{"compound": "SnMnSr2O6", "space_group": "I4/m, no. 87", "system": "+2.4% biaxial strain in the (001) plane", "method": "hybrid DFT (HSE06)", "remark": "without LO-TO splitting", "maximum zone-center phonon frequency (no LO-TO splitting) [cm⁻¹]": 786}
{"compound": "AlYF6", "space_group": "Fm-3m, no. 225", "method": "DFT-PBEsol", "remark": "without LO-TO splitting", "maximum zone-center phonon frequency (no LO-TO splitting) [cm⁻¹]": 646}
{"compound": "HfZnCu2S4", "space_group": "I-42m, no. 121", "system": "-0.8% biaxial strain in the (001) plane", "method": "DFT-PBEsol", "remark": "without LO-TO splitting", "maximum zone-center phonon frequency (no LO-TO splitting) [cm⁻¹]": 370}
{"compound": "B5AlP4As2", "space_group": "P3m1, no. 156", "method": "GFN1-xTB (tight binding)", "remark": "without LO-TO splitting", "maximum zone-center phonon frequency (no LO-TO splitting) [cm⁻¹]": 918}
{"compound": "ordered Mg0.2Cd0.8Se", "space_group": "R3m, no. 160", "system": "+2.4% biaxial strain in the (0001) plane, other dimensions held", "method": "DFT-PBEsol", "remark": "without LO-TO splitting", "maximum zone-center phonon frequency (no LO-TO splitting) [cm⁻¹]": 279}
{"compound": "In2CO", "space_group": "R-3m", "method": "DFT (r2SCAN)", "remark": "without LO-TO splitting", "maximum zone-center phonon frequency (no LO-TO splitting) [cm⁻¹]": 545}
{"compound": "alpha-GeSe", "space_group": "Pnma", "system": "-1.5% biaxial strain in the (001) plane", "method": "vdW-DF-cx", "remark": "without LO-TO splitting", "maximum zone-center phonon frequency (no LO-TO splitting) [cm⁻¹]": 226, "expt.": "unstrained GeSe (gamma, hexagonal layered, P63mc): highest zone-centre phonon = 269 cm⁻¹ (Raman spectroscopy)"}
{"compound": "Zr3Ir2CuAl3", "space_group": "P-62m", "method": "DFT-PBEsol", "remark": "without LO-TO splitting", "maximum zone-center phonon frequency (no LO-TO splitting) [cm⁻¹]": 310}
{"compound": "Si7C", "space_group": "Pmm2, no. 25", "method": "SevenNet-0 (machine-learned potential)", "remark": "without LO-TO splitting", "maximum zone-center phonon frequency (no LO-TO splitting) [cm⁻¹]": 591}
{"compound": "AsCl2Br", "space_group": "P1, no. 1", "method": "rVV10", "remark": "doubtful: it relaxed to a cell whose proportions differ from the given one's by over 8%; without LO-TO splitting", "maximum zone-center phonon frequency (no LO-TO splitting) [cm⁻¹]": 316}
{"compound": "Sc3MgO", "space_group": "Pm-3m, no. 221", "system": "+1.5% shear strain between [110] and [001]", "method": "SevenNet-l3i5 (machine-learned potential)", "remark": "without LO-TO splitting", "maximum zone-center phonon frequency (no LO-TO splitting) [cm⁻¹]": 304}
{"compound": "Au3Ti2", "space_group": "P4/nmm, no. 129", "method": "MACE-MPA-0 (machine-learned potential)", "remark": "without LO-TO splitting", "maximum zone-center phonon frequency (no LO-TO splitting) [cm⁻¹]": 247}
{"compound": "WRb2OCl5", "space_group": "I4mm, no. 107", "system": "+1.5% uniaxial strain along [001]", "method": "DFT (r2SCAN)", "remark": "without LO-TO splitting", "maximum zone-center phonon frequency (no LO-TO splitting) [cm⁻¹]": 969}
{"compound": "In3Ga2P3As2", "space_group": "Imm2", "system": "+2% biaxial strain in the (001) plane", "method": "hybrid DFT (HSE06)", "remark": "without LO-TO splitting", "maximum zone-center phonon frequency (no LO-TO splitting) [cm⁻¹]": 339}
{"compound": "Al2GaBN4", "space_group": "I-42m, no. 121", "system": "-2% biaxial strain in the (001) plane", "method": "DFT-PBEsol", "remark": "without LO-TO splitting", "maximum zone-center phonon frequency (no LO-TO splitting) [cm⁻¹]": 829}
{"compound": "CdZr5", "space_group": "P4/mmm, no. 123", "method": "DFT-PBEsol", "remark": "without LO-TO splitting", "maximum zone-center phonon frequency (no LO-TO splitting) [cm⁻¹]": 196}
{"compound": "Ni3Pt", "space_group": "R-3m, no. 166", "system": "+1.5% shear strain between [1-100] and [0001]", "method": "DFT (r2SCAN)", "remark": "without LO-TO splitting", "maximum zone-center phonon frequency (no LO-TO splitting) [cm⁻¹]": 265}
{"compound": "Al4NP2Bi", "space_group": "P-4m2", "system": "on the lattice of Al4NP2Sb", "method": "DFT-PBEsol", "remark": "without LO-TO splitting", "maximum zone-center phonon frequency (no LO-TO splitting) [cm⁻¹]": 481}
{"compound": "SrMg2P2", "space_group": "I4/mmm", "method": "PET-OMat-S (machine-learned potential)", "remark": "without LO-TO splitting", "maximum zone-center phonon frequency (no LO-TO splitting) [cm⁻¹]": 346}
{"compound": "Ni2BaSi", "space_group": "Pmmn, no. 59", "method": "DFT-PBEsol", "remark": "without LO-TO splitting", "maximum zone-center phonon frequency (no LO-TO splitting) [cm⁻¹]": 394}
{"compound": "Na4Be4AsP3", "space_group": "I4mm", "system": "at 6 GPa", "method": "DFT (r2SCAN)", "remark": "without LO-TO splitting", "maximum zone-center phonon frequency (no LO-TO splitting) [cm⁻¹]": 624}
{"compound": "Ir2PtNi", "space_group": "I-4m2", "system": "-0.75% biaxial strain in the (001) plane", "method": "hybrid DFT (HSE06)", "remark": "without LO-TO splitting", "maximum zone-center phonon frequency (no LO-TO splitting) [cm⁻¹]": 240}
{"compound": "In4YP5", "space_group": "I-4m2, no. 119", "method": "DFT (r2SCAN)", "remark": "without LO-TO splitting", "maximum zone-center phonon frequency (no LO-TO splitting) [cm⁻¹]": 346}
{"compound": "K2FrF3", "space_group": "P-3m1, no. 164", "system": "+1.2% uniaxial strain along [0001]", "method": "DFT-PBEsol", "remark": "without LO-TO splitting", "maximum zone-center phonon frequency (no LO-TO splitting) [cm⁻¹]": 268}